DFT results

We ran HSEsol+SOC on triclinic MoNbW8 [P-1, triclinic] and found that its computed energy band gap is 0.00 eV.
When Sc4Sb3Se [Pmm2] is calculated with DFT-PBEsol, the computed energy band gap is 0.00 eV.
We ran AK13 on cubic CaCsH6Ir [F-43m, cubic] and found that its computed energy band gap is 3.98 eV.
When trigonal ordered HgGaS1.5Te0.5 [P3m1, trigonal] (at p = 1 GPa) is calculated with DFT (LDA), the computed energy band gap is 0.00 eV.
We ran HISS+SOC on orthorhombic ordered Zr0.5Hf0.5N [Pmmn, orthorhombic] and found that its computed energy band gap is 0.00 eV.
We ran DFT-HSE06 on hexagonal Au4PdSr [P-6m2, hexagonal] and found that its computed energy band gap is 0.00 eV.
We ran HISS on tetragonal Al2MoPt [P4/mmm, tetragonal] and found that its computed energy band gap is 0.00 eV.
When monoclinic I2MoO2 [C2/c, monoclinic] (at p = 2 GPa) is calculated with HSEsol+SOC, the computed energy band gap is 0.00 eV.
When trigonal In2N3Sc [P-3m1, trigonal] (biaxially strained by -1.5% in the (0001) plane) is calculated with MS2, the computed energy band gap is 1.35 eV.
We ran DFT-PBEsol on tetragonal Au2LaZn2 [I4/mmm, tetragonal] and found that its computed energy band gap is 0.00 eV.
We ran PBEsol+U on orthorhombic O2Ti3VZr2 [Imm2, orthorhombic] (uniaxial [010] strain of -2.4%) and found that its computed energy band gap is 0.00 eV.
When CaMgGe [Pnma] (on the lattice of CaMgSi) is calculated with DFT-HSE06, the computed energy band gap is 0.31 eV.
When rhombohedral Ge2NiPtSi2 [R-3m, rhombohedral] (uniaxial [0001] strain of +1.2%) is calculated with DFT-r2SCAN, the computed energy band gap is 0.00 eV.
When trigonal Se [P3121] (-1% biaxial strain in the (0001) plane) is calculated with r2SCAN+D3(BJ) (remark: doubtful: two programs disagree under rev-vdW-DF2), the computed energy band gap is 1.02 eV. Measurements on unstrained Se (hexagonal, P3121) find a band gap of 1.74 eV (300 K, direct).
When rock-salt CZr [Fm-3m, cubic] (biaxially strained by -3% in the (110) plane) is calculated with MS-PBEl, the computed energy band gap is 0.00 eV.
When ilmenite CdO3Sn [R-3, rhombohedral] is calculated with DFT-HSE06, the computed energy band gap is 2.84 eV. In experiments on it, the band gap is 3.07 eV (ilmenite).
We ran evGW0@PBEsol on monoclinic CNNa [Cc, monoclinic] and found that its computed energy band gap is 9.26 eV.
We ran DFT-HSE06 on B20 RuGe [P213] (+1% uniaxial strain along [110], other dimensions held) and found that its computed energy band gap is 0.62 eV. Measurements on unstrained RuGe (B20 cubic, P213) find a band gap of 0.15 eV (ceramic, electrical resistivity).
We ran HISS on Li [Im-3m] (+2.4% uniaxial strain along [001], other dimensions held) and found that its computed energy band gap is 0.00 eV. As measured, unstrained Li (bcc, Im-3m) has a band gap of 0 eV (a metal, no gap).
When monoclinic BeHgS2Se2Zn2 [P2, monoclinic] is calculated with DFT-HSE06, the computed energy band gap is 2.08 eV.
We ran DFT-r2SCAN on hexagonal AgLiSb2Sr2 [P-6m2, hexagonal] and found that its computed energy band gap is 0.65 eV.
When trigonal ordered Mg0.125Cd0.875S0.125Se0.875 [P3m1, trigonal] (biaxially strained by -1.5% in the (0001) plane, cell otherwise fixed) is calculated with DFT-HSE06, the computed energy band gap is 1.71 eV.
We ran DFT-HSE06 on tetragonal ordered AgIn0.5Ga0.5Te2 [I-4, tetragonal] (at p = 8 GPa) and found that its computed energy band gap is 1.54 eV. In experiments on AgIn0.5Ga0.5Te2 (alloy, I-42d), the band gap is 1.16 eV (film, 295 K, optical absorption edge).
We ran DFT-HSE06 on Sn5S2Se2Te [R3m] (+2.4% biaxial strain in the (10-10) plane) (remark: doubtful: the cells may differ in a second way, such as a distortion that only some of them made, so their differences needn't come from the stated change) and found that its computed energy band gap is 0.16 eV.